First-principles data

At the rev-vdW-DF2 level, Cr2PtSe2Te4 (P3m1) shows a lattice constant a of 3.847 angstrom, a c-axis lattice parameter of 16.68 angstrom, a mass per unit volume of 7.512 g/cm3, a mean distance to the closest neighbouring atom of 2.622 angstrom, a minimum first-shell coordination distance d_min of Te of 2.671 angstrom and a distance from Te to its farthest first-shell neighbor of 2.724 angstrom. When WSSe (Janus 2H-type monolayer, P3m1) is measured, the highest zone-centre phonon is 420 cm⁻¹ (monolayer, 298 K, Raman). At the rev-vdW-DF2 level, 2H-WSSe (remark: without LO-TO splitting) shows a top zone-centre optical mode of 409 cm-1. According to PET-OMat-S (machine-learned potential), MgMnO3 (I4/mcm) (remark: without LO-TO splitting) has a top zone-centre optical mode of 790 cm-1. At the PET-OMat-S (machine-learned potential) level, ordered ZnS0.25Se0.5Te0.25 (C2) shows a mean atomic volume of 24.1 Å³/atom. At the DFT (PBE) level, Ti2PbSnO6 (Pmm2) shows a magnetic moment of 0.07 μB per atom. According to PBE+D3(BJ), Zr2TiSnTe8 (P2/m) (under uniaxial strain of +3% in the [100] direction, other dimensions fixed) has a mean density of states in a window of roughly ±0.4 eV centred on EF of 0.426 states/eV per atom, a strain energy of 2.900 meV/atom and a uniaxial stress σ (positive in tension) of 1.272 GPa. According to DFT (PBEsol), ZrTi2Nb2N5 (R3m) (-1.2% uniaxial strain along [0001]) has a strain energy of 1.366 meV/atom and a uniaxial stress σ (positive in tension) of -3.263 GPa. According to CHGNet 0.3.0 (machine-learned potential), Ruddlesden-Popper Ba2PbO4 has a bulk modulus K of 85 GPa.